Computed values

Formula & Symmetry & System & Functional & Remark & Calculated band gap E$_{g}$ [eV] & measured \\
\hline
MnSnBi intermetallic & No. 69 & -1.5% isotropic strain within the (010) plane & DFT-LDA & - & 0.00 & - \\
1T-HfSe$_{2}$ & No. 164 & [11-20], [0001] shear strain component = +1.5% & GW (G₀W₀@PBE) & - & 0.91 & unstrained HfSe2 (P-3m1): band gap = 1.1 eV \\
rutile HfO$_{2}$ & No. 136 & - & optB86b-vdW & - & 3.91 & HfO2 (phase not stated): band gap = 5.8 eV (approximate value) \\
AsMg$_{3}$P & No. 67 & -2% isotropic strain within the (100) plane & GGA-PBE & - & 0.68 & - \\
SSeZr & - & isolated sheet, in the unit cell of PtSSe & HSE06 hybrid DFT & - & 1.04 & - \\
SnMoS$_{4}$ (tin molybdenum sulfide) & No. 187 & -1.2% isotropic strain within the (0001) plane & GW (G₀W₀@LDA) & doubtful: the step to a band edge, which was taken from another method's bands, may not hold here & 0.64 & - \\
SiGeO4 & Cmmm & -1.5% uniaxial strain along [001] & DFT-LDA & - & 2.79 & - \\
wurtzite GaP & No. 186 & uniaxially strained by +1% along [1-100] & HSE06@PBE & - & 2.05 & GaP (P63mc): band gap = 2.19 eV (nanostructure, film, 10 K, photoluminescence excitation) \\
N$_{2}$OSi$_{2}$ & No. 36 & (100) biaxial strain, ε$_{∥}$ = +2%, ε$_{⊥}$ = 0 & PBE0@PBE & - & 6.97 & - \\
ordered Al$_{0.75}$Ga$_{0.25}$Bi & No. 215 & - & PBEsol0 & doubtful: the run may have ended in a false, metastable or unconverged electronic or spin state & 0.00 & - \\
NbW$_{3}$ intermetallic & No. 123 & - & LDA (VWN) & - & 0.00 & - \\
gamma-NOTa & - & [001], [010] shear strain component = +2.25% & PBE0@PBE & - & 4.16 & unstrained NOTa (C2/m): optical gap = 2.15 eV (roughly, at an unstated temperature) \\